Computed values

NbPt3S8 (space group P-3m1, no. 164) by DFT-LDA (remark: doubtful: it relaxed to a cell whose proportions differ from the given one's by over 8%; without LO-TO splitting) => highest-frequency Γ mode without LO–TO splitting 352 cm⁻¹
Sr3CaSb4N4 (space group Cm) by r2SCAN meta-GGA => frequency of the highest optical mode at Γ in the computed cell 650.7 cm⁻¹, mixing enthalpy with respect to P21/m CaSbN and P21/m SrSbN 9.307 meV/atom
IrNiCuAl (space group F-43m, no. 216) by SOGGA11 => bulk modulus B0 191 GPa
RbCsPtC2 (space group P3m1) by evGW0@r²SCAN => theoretical min. direct gap 1.875 eV
rocksaline MgMoN2, under 3 GPa pressure by DFT (PBEsol) => mean atomic volume 9.5 Å³ per atom [lab value: MgMoN2 (P63/mmc) at ambient pressure: volume = 9.68 Å³/atom (298 K, diffraction)]
In2Ga2S2TeSe (space group Pm, no. 6) by PET-MAD-S 1.6 (machine-learned potential) (remark: doubtful: it relaxed to a cell whose proportions differ from the given one's by over 8%) => ΔHf -0.57 eV per atom
TiCu2Ga (space group Fm-3m, no. 225) by RPA@r²SCAN => ΔHf -0.27 eV per atom
AgZn2InSe4 (space group I-42m), on the lattice of AgZn2InS4 by DFT (PBEsol) => lowest zone-centre optic mode frequency (negative when imaginary) -28.99 cm⁻¹
Mg2ZnCdSe4 (space group Cm), +3% biaxial strain in the (010) plane by DFT-LDA => mean atomic volume 26.1 Å³ per atom
Ga2Al3P2Sb3 (space group R3m, no. 160) by DFT-LDA (remark: without LO-TO splitting) => highest-frequency Γ mode without LO–TO splitting 385 cm⁻¹
CaZn3SeTe3 (space group R3m), -1.6% biaxial strain in the (0001) plane by DFT-LDA => mean atomic volume 28.3 Å³ per atom
Zr3Te2 (space group I4/mmm, no. 139) by r²SCAN+D3(BJ) => density of electronic states g(E) within roughly 0.2 eV on either side of the Fermi level 0.439 states/eV per atom
As2S2Te (space group R3m, no. 160), using the Sb2S2Te cell parameters by r²SCAN+rVV10 (remark: without LO-TO splitting) => highest-frequency Γ mode without LO–TO splitting 242 cm⁻¹
Cd2SnSiSb4 (space group I-42m) by DFT (PBEsol) => elastic stiffness c33 65.16 GPa, elastic stiffness c44 24.72 GPa, Poisson's ratio νH in the Hill approximation 0.328, longitudinal acoustic velocity (polycrystalline average) 3.560 km/s, S-wave velocity of the polycrystalline material 1.800 km/s, Debye temperature ΘD from the average sound velocity 189.2 K
InAuNiSn (space group P3m1, no. 156), +1.5% biaxial strain parallel to (11-20) by optB88-vdW => density of electronic states g(E) within roughly 0.2 eV on either side of the Fermi level 0.578 states/eV per atom, average Fermi velocity 6.833 10⁵ m/s, mean in-plane stress (negative in compression) 1.490 GPa
Ti2InC MAX phase, uniaxially strained by -2.25% along [0001] by PET-OMat-S (machine-learned potential) => lowest zone-centre optic mode frequency (negative when imaginary) 68.12 cm⁻¹